1. CuZn₂GaTe₄ (space group I4̄): hybrid DFT (HSE06) computed smallest direct band-gap energy Eg,dir 1.46 eV, crystallographic density Dx 5.68 g/cm^3
2. Rb₂CaSiO₄ (space group I4̄): hybrid DFT (HSE06) computed smallest direct band-gap energy Eg,dir 5.11 eV
3. RbBaBi (space group P6₃/mmc): hybrid DFT (HSE06) computed smallest direct band-gap energy Eg,dir 0.50 eV
4. SrMgAsH (space group P3m1): DFT (r2SCAN) computed smallest direct band-gap energy Eg,dir 2.86 eV
5. Na₂Ti₅O₁₁ (space group C2/m): DFT-PBEsol computed smallest direct band-gap energy Eg,dir 3.05 eV
6. PdPt₃S₄ (space group Pmmm): DFT (r2SCAN) computed smallest direct band-gap energy Eg,dir 0.42 eV
7. CuScTe2 (space group P63mc): hybrid DFT (HSE06) computed smallest direct band-gap energy Eg,dir 1.53 eV, crystallographic density Dx 5.67 g/cm^3, E_compound − E_competing phases -41 meV atom⁻¹
8. NaAsS₂ (space group Cc): hybrid DFT (HSE06) computed smallest direct band-gap energy Eg,dir 2.25 eV [expt.: NaAsS2 (P21/c): band gap = 2.23 eV]